Calculated properties

formula	symmetry	theory	remark	result	experimental value
AuCuSn2	#187	MACE-MPA-0 (machine-learned potential)	-	shear modulus (Hill average) 18.92 GPa; Young's modulus (Hill average) 52.10 GPa; elastic constant C11 90.19 GPa; elastic constant C12 66.87 GPa; elastic constant C13 50.58 GPa; elastic constant C33 118.4 GPa	-
In3Al2As4Sb	Cm	PET-OMat-S (machine-learned potential)	-	shear modulus (Hill average) 28.09 GPa; Young's modulus (Hill average) 71.32 GPa; Poisson's ratio (Hill average) 0.270; Vickers hardness (empirical estimate) 4.241 GPa; longitudinal speed of sound in a polycrystal 4.304 km/s; transverse speed of sound in a polycrystal 2.417 km/s	-
Ba4Ru2TaNbO12	#139	MACE-MPA-0 (machine-learned potential)	-	shear modulus (Hill average) 71.18 GPa; Young's modulus (Hill average) 185.4 GPa; highest zone-centre vibration of the computed cell 737.6 cm⁻¹; energy of mixing from Ba2RuNbO6 and Ba2RuTaO6 in the P4/mmm structure -0.030 meV/atom; Poisson's ratio (Hill average) 0.302; longitudinal speed of sound in a polycrystal 5.902 km/s	-
Si7Ge	#215	GFN1-xTB (tight binding)	-	shear modulus (Hill average) 44.79 GPa; Young's modulus (Hill average) 113.7 GPa; energy of mixing from Ge and Si in the Fd-3m structure -53.68 meV/atom; Poisson's ratio (Hill average) 0.269; Vickers hardness (empirical estimate) 6.763 GPa; longitudinal speed of sound in a polycrystal 7.517 km/s	-
MgSiO3 (magnesium metasilicate)	#161	SevenNet-l3i5+D3(BJ) (machine-learned potential)	-	shear modulus (Hill average) 124.5 GPa; Young's modulus (Hill average) 315.2 GPa; elastic constant C11 433.6 GPa; elastic constant C12 167.4 GPa; elastic constant C13 122.0 GPa; elastic constant C33 346.2 GPa	MgSiO3 (perovskite (GdFeO3 type), Pnma): shear modulus = 184.2 GPa (Hill average); MgSiO3 (phase not stated): Young's modulus = 90 GPa (ceramic)
Ba2Sr2BiSb	#44	SevenNet-0 (machine-learned potential)	-	shear modulus (Hill average) 7.98 GPa; Young's modulus (Hill average) 21.31 GPa; highest zone-centre vibration of the computed cell 91.03 cm⁻¹; energy of mixing from Ba4BiSb and Sr4BiSb in the I4mm structure 9.270 meV/atom	-
CdI2-type magnesium diiodide	-	vdW-DF-cx	-	shear modulus (Hill average) 11.75 GPa; Young's modulus (Hill average) 29.17 GPa; elastic constant C11 49.47 GPa; elastic constant C12 13.75 GPa; elastic constant C13 7.54 GPa; elastic constant C33 24.32 GPa	-
Hf2ZrS5Se	#156	MACE-MPA-0+D3(BJ) (machine-learned potential)	-	shear modulus (Hill average) 23.93 GPa; Young's modulus (Hill average) 60.26 GPa; elastic constant C11 145.3 GPa; elastic constant C12 28.76 GPa; elastic constant C13 10.42 GPa; elastic constant C33 46.31 GPa	-
In3GaP2As2	#6	DFT-PBEsol	-	shear modulus (Hill average) 31.03 GPa; Young's modulus (Hill average) 79.87 GPa; energy of mixing from In2PAs and Ga2PAs in the Pmn21 structure 21.32 meV/atom; Poisson's ratio (Hill average) 0.287; Vickers hardness (empirical estimate) 4.686 GPa; longitudinal speed of sound in a polycrystal 4.495 km/s	-
In3Al3Ga2As8	Pm	PET-OMAD-S (machine-learned potential)	-	shear modulus (Hill average) 30.00 GPa; Young's modulus (Hill average) 77.25 GPa; highest zone-centre vibration of the computed cell 342.9 cm⁻¹; energy of mixing from In3Ga5As8 and In3Al5As8 in the Amm2 structure 0.260 meV/atom	-
InGaAl2O6	#146	MACE-MPA-0 (machine-learned potential)	-	shear modulus (Hill average) 98.40 GPa; Young's modulus (Hill average) 252.1 GPa; elastic constant C11 364.6 GPa; elastic constant C12 155.0 GPa; elastic constant C13 102.9 GPa; elastic constant C33 297.5 GPa	-
beta-tritin tetranitride	#176	PET-OMat-S (machine-learned potential)	-	shear modulus (Hill average) 29.87 GPa; Young's modulus (Hill average) 82.15 GPa; elastic constant C11 148.2 GPa; elastic constant C12 99.34 GPa; elastic constant C13 64.46 GPa; elastic constant C33 240.4 GPa	Sn3N4 (γ, spinel, Fd-3m): shear modulus = 64 GPa (nanoindentation)
zinc blende aluminium arsenide	#216	PBE+D3(BJ)	-	shear modulus (Hill average) 40.32 GPa; Young's modulus (Hill average) 102.0 GPa; elastic constant C11 108.3 GPa; elastic constant C12 54.48 GPa; elastic constant C44 52.85 GPa; Poisson's ratio (Hill average) 0.265	shear modulus = 42.4 GPa, Young's modulus = 116 GPa, C11 = 119.9 GPa (zincblende), C12 = 57.5 GPa (zincblende), C44 = 59.4 GPa (cubic, 298 K), Poisson's ratio = 0.3 (zincblende)
Ti2VCN2	P3m1	SevenNet-l3i5 (machine-learned potential)	-	shear modulus (Hill average) 146.6 GPa; Young's modulus (Hill average) 379.3 GPa; elastic constant C11 485.1 GPa; elastic constant C12 196.8 GPa; elastic constant C13 228.7 GPa; elastic constant C33 475.4 GPa	-
SnCSi4	#1	PET-OMAD-S (machine-learned potential)	-	shear modulus (Hill average) 53.12 GPa; Young's modulus (Hill average) 135.1 GPa; highest zone-centre vibration of the computed cell 730.1 cm⁻¹; energy of mixing from SnSi2 and CSi2 in the Cm structure 40.70 meV/atom; Poisson's ratio (Hill average) 0.272; longitudinal speed of sound in a polycrystal 6.724 km/s	-
YSc2AlN4	#65	DFT-PBE	-	shear modulus (Hill average) 122.7 GPa; Young's modulus (Hill average) 303.2 GPa; highest zone-centre vibration of the computed cell 623.8 cm⁻¹; Poisson's ratio (Hill average) 0.235; longitudinal speed of sound in a polycrystal 8.691 km/s; transverse speed of sound in a polycrystal 5.113 km/s	-
La2Zr2O7	Fd-3m	r2SCAN+rVV10	-	shear modulus (Hill average) 90.43 GPa; Young's modulus (Hill average) 231.1 GPa; elastic constant C11 285.5 GPa; elastic constant C12 117.5 GPa; elastic constant C44 94.97 GPa	shear modulus = 94.2 GPa (pyrochlore, ceramic, 298 K, fully dense value, ultrasonic pulse-echo), Young's modulus = 239 GPa (powder)
Al2TaNbO8	#3	MACE-MPA-0 (machine-learned potential)	-	shear modulus (Hill average) 85.86 GPa; Young's modulus (Hill average) 224.3 GPa; highest zone-centre vibration of the computed cell 796.7 cm⁻¹	-
Ti2Ni2GeSi	#31	SevenNet-l3i5 (machine-learned potential)	-	shear modulus (Hill average) 60.64 GPa; Young's modulus (Hill average) 161.7 GPa	-
Mg2SiGeO6	#8	MACE-MPA-0+D3(BJ) (machine-learned potential)	-	shear modulus (Hill average) 57.63 GPa; Young's modulus (Hill average) 154.3 GPa; highest zone-centre vibration of the computed cell 909.0 cm⁻¹; energy of mixing from MgSiO3 and MgGeO3 in the C2/m structure 9.184 meV/atom; Poisson's ratio (Hill average) 0.339; longitudinal speed of sound in a polycrystal 7.498 km/s	-
Li4Zn4SbP3	#215	PET-MAD-S 1.6 (machine-learned potential)	-	shear modulus (Hill average) 47.26 GPa; Young's modulus (Hill average) 112.0 GPa; highest zone-centre vibration of the computed cell 387.8 cm⁻¹; energy of mixing from LiZnP and LiZnSb in the F-43m structure 36.33 meV/atom; Poisson's ratio (Hill average) 0.185; longitudinal speed of sound in a polycrystal 5.435 km/s	-
AsP3	R-3m	PBE+D3(BJ)	doubtful: differences from other cells or methods may come from unequal k-meshes, smearings or other settings	shear modulus (Hill average) 51.44 GPa; Young's modulus (Hill average) 120.5 GPa; elastic constant C11 169.8 GPa; elastic constant C12 43.31 GPa; elastic constant C13 33.81 GPa; elastic constant C33 60.10 GPa	-
Cd4HgZnSe3Te3	Cm	SevenNet-l3i5 (machine-learned potential)	-	shear modulus (Hill average) 12.39 GPa; Young's modulus (Hill average) 33.56 GPa; highest zone-centre vibration of the computed cell 180.2 cm⁻¹; energy of mixing from Cd5ZnSe3Te3 and Hg5ZnSe3Te3 in the Cm structure 5.888 meV/atom; Poisson's ratio (Hill average) 0.354; longitudinal speed of sound in a polycrystal 3.087 km/s	-
GaAl4As5	#44	PET-OMat-S+D3(BJ) (machine-learned potential)	-	shear modulus (Hill average) 39.75 GPa; Young's modulus (Hill average) 100.7 GPa; Poisson's ratio (Hill average) 0.267; Vickers hardness (empirical estimate) 6.003 GPa; longitudinal speed of sound in a polycrystal 5.574 km/s; transverse speed of sound in a polycrystal 3.144 km/s	-
CdZn3S3O	#38	SevenNet-l3i5 (machine-learned potential)	-	shear modulus (Hill average) 16.64 GPa; Young's modulus (Hill average) 45.80 GPa; highest zone-centre vibration of the computed cell 372.2 cm⁻¹; energy of mixing from CdZn3O4 and CdZn3S4 in the Amm2 structure 96.60 meV/atom	-
MnCoFe4O8	F-43m	SevenNet-0 (machine-learned potential)	-	shear modulus (Hill average) 40.38 GPa; Young's modulus (Hill average) 106.1 GPa; highest zone-centre vibration of the computed cell 579.0 cm⁻¹; energy of mixing from CoFe2O4 and MnFe2O4 in the Fd-3m structure 0.045 meV/atom; Poisson's ratio (Hill average) 0.314; longitudinal speed of sound in a polycrystal 5.545 km/s	-
Li4CuFeCl8	C2/m	PET-OMat-S (machine-learned potential)	-	shear modulus (Hill average) 18.87 GPa; Young's modulus (Hill average) 47.05 GPa	-
NaLiN2O6	#148	DFT-PBE	-	shear modulus (Hill average) 17.42 GPa; Young's modulus (Hill average) 44.25 GPa; highest zone-centre vibration of the computed cell 1365 cm⁻¹; energy of mixing from NaNO3 and LiNO3 in the R-3c structure 0.933 meV/atom; Poisson's ratio (Hill average) 0.270; longitudinal speed of sound in a polycrystal 4.977 km/s	-
B2 LiMg	Pm-3m	MEAM (force field)	-	shear modulus (Hill average) 14.36 GPa; Young's modulus (Hill average) 35.04 GPa; Poisson's ratio (Hill average) 0.220; longitudinal speed of sound in a polycrystal 5.524 km/s; transverse speed of sound in a polycrystal 3.308 km/s; elastic Debye temperature 403.0 K	-
TiBiScRuO6	#146	SevenNet-l3i5 (machine-learned potential)	-	shear modulus (Hill average) 30.90 GPa; Young's modulus (Hill average) 86.41 GPa; elastic constant C11 209.1 GPa; elastic constant C12 131.4 GPa; elastic constant C13 116.0 GPa; elastic constant C33 155.2 GPa	-
NaCl-type caesium iodide	-	DFT-r2SCAN	-	shear modulus (Hill average) 4.63 GPa; Young's modulus (Hill average) 11.98 GPa; elastic constant C11 24.12 GPa; elastic constant C12 2.57 GPa; elastic constant C44 2.41 GPa; Poisson's ratio (Hill average) 0.295	CsI (CsCl type, Pm-3m): shear modulus = 7.3 GPa, Poisson's ratio = 0.26; CsI (Pm-3m): Young's modulus = 18 GPa
PdNi2	C2/c	EAM (force field)	-	shear modulus (Hill average) 49.49 GPa; Young's modulus (Hill average) 133.6 GPa; Poisson's ratio (Hill average) 0.349; longitudinal speed of sound in a polycrystal 4.630 km/s; transverse speed of sound in a polycrystal 2.227 km/s; elastic Debye temperature 321.9 K	-